Simulation summary

Ra2AcTaO6 (space group R-3); DFT-r2SCAN; ε_elec from r2SCAN: 4.25
CuBO2 delafossite; DFT-r2SCAN; ε_elec from r2SCAN: 7.76
Zn3AsBr3 (space group Pm); DFT-r2SCAN; ε_elec from r2SCAN: 4.76
BaZnO2 (barium zincate) (space group P3_121); DFT-r2SCAN; ε_elec from r2SCAN: 3.88
SrHI (strontium hydride iodide) (space group P4/nmm); DFT-r2SCAN; ε_elec from r2SCAN: 4.04
ZnAlSbSe (space group Pmn2_1); DFT-r2SCAN; ε_elec from r2SCAN: 8.37
SrSnSe2 (space group C2/c); DFT-r2SCAN; ε_elec from r2SCAN: 9.01
SrCa2I6 (space group C2/m); DFT-r2SCAN; ε_elec from r2SCAN: 3.42
Li2ZnTiO4 (space group I-4); DFT-r2SCAN; ε_elec from r2SCAN: 3.46
Cd7In2Te10 (space group C2); DFT-r2SCAN; ε_elec from r2SCAN: 7.87
Ba2BiScO5 (space group I4mm); DFT-r2SCAN; ε_elec from r2SCAN: 4.80
KLiHgS2 (space group P3m1); DFT-r2SCAN; ε_elec from r2SCAN: 5.16
BiGaO3 (space group Cm); DFT-r2SCAN; ε_elec from r2SCAN: 5.07
BaSeS2 (space group P-42_1m); DFT-r2SCAN; ε_elec from r2SCAN: 6.31
RbNa2Nb3O9 (space group Pmc2_1); DFT-r2SCAN; ε_elec from r2SCAN: 4.85
orthorhombic GeS (space group Pnma); DFT-r2SCAN; ε_elec from r2SCAN: 10.64 [experimental value: electronic permittivity 14.8 (along c)]
RbCuBr2 (space group P4_2/m); DFT-r2SCAN; ε_elec from r2SCAN: 2.62
Sr4H4I3Br (space group P4mm); DFT-r2SCAN; ε_elec from r2SCAN: 3.96
NaCaLaF6 (space group P3); DFT-r2SCAN; ε_elec from r2SCAN: 2.35
Zn2SeBr2 (space group P-4m2); DFT-r2SCAN; ε_elec from r2SCAN: 4.32
Cd(OH)Br (space group C2/m); DFT-r2SCAN; ε_elec from r2SCAN: 3.61
NaLi2Cu3Te3 (space group Imm2); DFT-r2SCAN; ε_elec from r2SCAN: 9.20
SrMg2N2 (space group P6_3/mmc); DFT-r2SCAN; ε_elec from r2SCAN: 5.38
antifluorite lithium oxide; DFT-r2SCAN; ε_elec from r2SCAN: 2.74 [experimental value: electronic permittivity 2.68 (infrared reflectivity)]